Simulation summary

| Crystal | Space group | System | experiment | Functional | Remark | Electron work function [eV] |
|---|---|---|---|---|---|---|
| alpha-AgF2 | Pbca | two-dimensional crystal, 2 layers | - | PBE+D3(BJ) | - | 6.85 |
| GaAlSbAs | R3m | (11-20) surface, 6.3 Å film | - | PBEsol | - | 4.98 |
| NbW2Si6 | C2/m | (001) surface, 18.1 Å film | - | PBE | - | 4.25 |
| (101)-oriented L10 NiFe surface | P4/mmm | 16.5 Å film | - | PBE | - | 4.89 |
| (110)-oriented CsCl-type FeRh surface | - | 8.4 Å film | - | PBEsol | - | 4.93 |
| NbCo6Ge6 (niobium cobalt germanide) | P6/mmm | (10-11) slab, 11.2 Å film | - | PBE | - | 4.76 |
| (11-20)-oriented SiC2 surface | P-3m1 | 8.7 Å film | - | RPBE | - | 4.75 |
| (001)-oriented Cu surface | Fm-3m | 8.9 Å film | work function = 4.59 eV (fcc, single crystal, (001) face) | PBE | - | 4.52 |
| FeCl2 (iron chloride) | R-3m | two-dimensional crystal, 3 layers | - | rev-vdW-DF2 | - | 5.69 |
| black As | - | two-dimensional crystal, 3 layers | As (R-3m): work function = 3.75 eV (photoelectric) | r2SCAN | - | 4.31 |
| MoRe | R-3m | (10-10) surface, 4.0 Å film | - | PBEsol | - | 4.02 |
| VMoC2 (vanadium molybdenum carbide) | R-3m | (10-10) slab, 4.3 Å film | - | vdW-DF-cx | - | 4.35 |
| (001)-oriented fcc Al surface | - | 16.1 Å film | work function = 4.41 eV (fcc, (001) face) | LDA | - | 4.32 |
| CuO (copper oxide) | P42/mmc | (101) slab, 7.6 Å film | CuO (tenorite, C2/c): work function = 5.3 eV | rev-vdW-DF2 | - | 5.68 |
| CaSi2 (calcium silicide) | - | film with its surfaces parallel to the (11-20) planes, about 8 Å thick | - | r2SCAN | - | 3.90 |
| (111)-oriented L12 ScAl3 surface | - | 9.4 Å film | - | PBE | - | 4.54 |
| Ni3Al4 | C2/m | (001) surface, 18.6 Å film | - | PBEsol | - | 4.80 |
| SrCu2Sb2 (strontium copper antimonide) | P4/nmm | (100) slab, 9.0 Å film | - | r2SCAN | - | 4.08 |
| AgCrS2 (silver chromium sulfide) | R3m | (11-20) slab, 3.5 Å film | - | PBEsol | - | 4.84 |
| (111)-oriented fluorite-type PtAl2 surface | - | 10.2 Å film | - | revPBE | - | 3.96 |
| (001)-oriented cubic SrSi2 surface | - | 8.2 Å film | - | r2SCAN | - | 3.58 |
| Ca-Cu compound Ca2Cu | Pnma | (010) slab, 6.2 Å film | - | r2SCAN | - | 3.04 |
| (001)-oriented MnP-type MoAs surface | Pnma | 12.8 Å film | - | PBEsol | - | 4.66 |
| (010)-oriented Pt2GeSi surface | P21/m | 7.3 Å film | - | PBE | - | 4.74 |
| C | R-3m | two-dimensional crystal, 3 layers | C (graphene, P63/mmc): work function = 4.5 eV (monolayer, UPS) | HSE06 | doubtful | 4.34 |
| Ag-Cd compound Ag2Cd | Immm | (001) slab, 9.0 Å film | - | optB88-vdW | - | 4.51 |
| FeB-type TiSi | Pnma | (100) surface, 9.7 Å film | - | PBE | - | 2.97 |
| ZrRe2 | P63/mmc | (10-10) surface, 4.6 Å film | - | PBE | - | 3.92 |
| TaNbP2 (tantalum niobium phosphide) | Imm2 | (100) slab, 6.6 Å film | - | PBE | - | 4.14 |
| NbMn | - | (010) film, about 11 Å thick ({110} on the underlying cubic axes) | - | LDA | - | 4.38 |
| ZrNb2CN2 | I4/mmm | (001) surface, 6.7 Å film | - | PBEsol | - | 2.84 |
| HfNi2Si2 | I4/mmm | (100) surface, 7.4 Å film | - | PBEsol | - | 4.76 |